gamma''-NbNi3 in I4/mmm / vdW-DF-C09 / calculated band-gap energy: 0.00 eV
alpha-MoO3 / PBE+D2 / calculated band-gap energy: 1.76 eV; vs measured: band gap = 2.9 eV
Te2W in R3m, No. 160, isolated sheet, 1 layer / rVV10 / calculated band-gap energy: 1.02 eV; vs measured: Te2W (1T' monolayer, Pmn21): band gap = 0.06 eV (monolayer, film, ARPES)
hexagonal BiNa3 in P6_3/mmc, No. 194, (0001) face, 14.4 Å film / DFT-HSE06 / calculated band-gap energy: 0.45 eV; vs measured: BiNa3 (6-layer polytype, P63/mmc): band gap = 0.07 eV (film, 3 layers, 4.5 K, scanning tunnelling spectroscopy)
AlAsInP in P3m1, No. 156, (11-20) face, 8.2 Å film / HSE06@PBE / calculated band-gap energy: 2.18 eV
D03 LaMg3, (110) face, 7.9 Å film / DFT-r2SCAN / calculated band-gap energy: 0.00 eV; vs measured: bulk LaMg3 (Fm-3m): band gap = 0 eV (a metal, no gap)
AsSb3Se6 in Cm, No. 8 / DFT-HSE06 (remark: doubtful: the gap is so narrow that the bands may be crossed or inverted) / calculated band-gap energy: 0.09 eV
RhPd, (110) film, about 8 Å thick ({100} on the underlying cubic axes), with Fe for the outermost Pd / WC / calculated band-gap energy: 0.00 eV
tetragonal HfO2, (100) face, 8.9 Å film / HSE06@PBE / calculated band-gap energy: 4.89 eV; vs measured: bulk HfO2 (monoclinic, P21/c): band gap = 6.0 eV (approximate)
Al2PSb in R3m, No. 160, (11-20) face, 6.2 Å film / DFT-HSE06 / calculated band-gap energy: 0.53 eV
antifluorite Cl6K2Pt, (111) face, 5.8 Å film / HSE06@PBE / calculated band-gap energy: 3.55 eV
Al2InO6Y in R32, No. 155 / DFT-PBEsol / calculated band-gap energy: 2.28 eV
AgSe, (110)-oriented slab, about 10 Å thick / DFT-PBE / calculated band-gap energy: 0.00 eV
Si3Ti3VW in P6_322, No. 182 / rSCAN / calculated band-gap energy: 0.00 eV
Ge4Pb3Sn in I-42m, No. 121 / DFT-PBEsol / calculated band-gap energy: 0.00 eV
InN4ScY2 in Cm, No. 8, (010) face, 6.8 Å film / DFT-PBE / calculated band-gap energy: 0.73 eV
GeNiPtSi in Pmn2_1, No. 31 / DFT-PBE / calculated band-gap energy: 0.00 eV
In2O3 in C2/m, No. 12, (100) face, 6.4 Å film / r2SCAN+D3(BJ) / calculated band-gap energy: 1.54 eV; vs measured: bulk In2O3 (bixbyite, Ia-3): band gap = 2.9 eV
HfO16Ti6Zr in Pmmm, No. 47 / HSEsol / calculated band-gap energy: 3.42 eV
clinoenstatite-type GeMgO3, (001) face, 7.7 Å film / DFT-PBE / calculated band-gap energy: 1.79 eV; vs measured: bulk GeMgO3 (Pbca): optical gap = 5.68 eV (polycrystal, 295 K, diffuse reflectance)
Si4TiW in F222, No. 22, (110) face, 4.1 Å film / rev-vdW-DF2 / calculated band-gap energy: 0.00 eV
rhombohedral Bi2Te3 in R-3m, No. 166, isolated sheet, 1 layer / DFT (LDA) / calculated band-gap energy: 0.96 eV; vs measured: Bi2Te3 (rhombohedral tetradymite, R-3m): band gap = 0.14 eV (film, 10 layers, 300 K, ARPES)
GeSc2Se2Te2 in Imm2, No. 44 / optB88-vdW / calculated band-gap energy: 0.32 eV
TiTaO4 in Cmmm, (010) surface, 6.7 Å film / r2SCAN+rVV10 / calculated band-gap energy: 0.00 eV
CdCl4Hg3S8Sb4 in Pm, No. 6 / PBE0@PBE / calculated band-gap energy: 2.68 eV
AgGaMg2S4 in Pmn2_1, No. 31 / HSE06@PBE / calculated band-gap energy: 3.42 eV
BiSbSeTe2 in R3m, No. 160, isolated sheet, 3 layers / HSE06@PBE / calculated band-gap energy: 0.50 eV
Lu2NbO8Ta in P2, No. 3 / WC / calculated band-gap energy: 3.53 eV
IrSi in P2_13, No. 198, (001) face, 4.7 Å film / DFT-HSE06 (remark: doubtful: the step to a band edge, which was taken from another method's bands, may not hold here) / calculated band-gap energy: 0.47 eV
MoSi2Ti in P2_1/m, No. 11, (010) face, 4.0 Å film / DFT (LDA) / calculated band-gap energy: 0.00 eV
BeHg2Zn in P2_1, No. 4 / DFT-PBEsol / calculated band-gap energy: 0.00 eV
MoNb3S8 in Cm, No. 8, isolated sheet, 2 layers / PBE+D3(BJ) / calculated band-gap energy: 0.00 eV